rhombohedral Al4 Pt2 Ru1 [R3̄m] (under uniaxial strain of -1% in the [0001] direction) was studied in r2SCAN meta-GGA (remark: without LO-TO splitting), where its top zone-centre optical mode equals 373 cm-1.
rhombohedral Mg1 S1 Se1 Sr1 [R3m] was studied in r2SCAN meta-GGA (remark: without LO-TO splitting), where its top zone-centre optical mode equals 267 cm-1.
rhombohedral Mg2 O6 Sr1 Te1 [R3̄] was studied in r2SCAN meta-GGA (remark: without LO-TO splitting), where its top zone-centre optical mode equals 749 cm-1.
cubic Al1 Pt2 Ti1 [Fm3̄m] was studied in EAM (force field) (remark: without LO-TO splitting), where its top zone-centre optical mode equals 225 cm-1.
Within rVV10, trigonal Mg2 O2 Pb1 S2 Sr1 [P3m1] (remark: without LO-TO splitting) is found to have a top zone-centre optical mode of 619 cm-1.
Within DFT (PBEsol), hexagonal Ba1 F2 [P6̄2m] (remark: without LO-TO splitting) is found to have a top zone-centre optical mode of 346 cm-1. Experiment gives Ba1 F2 (fluorite, Fm-3m) a highest zone-centre phonon of 240.9 cm⁻¹ (single crystal, 300 K, Raman spectroscopy).
Within HSE06 hybrid DFT, TiV2N [P4/nmm] (remark: without LO-TO splitting) is found to have a top zone-centre optical mode of 644 cm-1.
B1 CdSe (biaxially strained by +1.2% in the (110) plane) was studied in DFT (PBEsol) (remark: without LO-TO splitting), where its top zone-centre optical mode equals 101 cm-1. Measurements on unstrained CdSe (P63mc) find a zone-centre TO phonon of 5.13 THz.
Within GFN1-xTB (tight binding), zinc-blende Si₀.₅Ge₀.₅ (strained +3.6% in shear between [001] and [110]) (remark: without LO-TO splitting) is found to have a top zone-centre optical mode of 341 cm-1. Experiment gives Si0.5Ge0.5 (diamond-type random alloy, Fd-3m) a highest zone-centre phonon of 490 cm⁻¹ (film, 300 K, Raman scattering).
Within DFT (PBEsol), tetragonal B1 Ca1 Pd3 [P4mm] (strained +4.5% in shear between [001] and [110]) (remark: without LO-TO splitting) is found to have a top zone-centre optical mode of 529 cm-1.
Within DFT-LDA, tetragonal Se1 Si1 Y2 [P4/mmm] (remark: without LO-TO splitting) is found to have a top zone-centre optical mode of 293 cm-1.
Within r2SCAN meta-GGA, BeZnGe2Bi4 [I-4] (remark: without LO-TO splitting) is found to have a top zone-centre optical mode of 425 cm-1.
Within r2SCAN meta-GGA, rhombohedral Cr1 N1 Y2 [R3̄m] (biaxially strained by +3% in the (0001) plane) (remark: doubtful; without LO-TO splitting) is found to have a top zone-centre optical mode of 325 cm-1.
Within DFT (PBEsol), rhombohedral ordered Zn₀.₂₅Hg₀.₇₅Te [R3m] (keeping the ZnCd₃Te₄ lattice) (remark: without LO-TO splitting) is found to have a top zone-centre optical mode of 179 cm-1.
Within DFT (PBEsol), orthorhombic Co2 N1 [Pnnm] (strained +5.4% in shear between [010] and [100]) (remark: without LO-TO splitting) is found to have a top zone-centre optical mode of 730 cm-1.
Within DFT (PBEsol), rhombohedral Al4 As4 In1 N1 [R3m] (remark: without LO-TO splitting) is found to have a top zone-centre optical mode of 689 cm-1.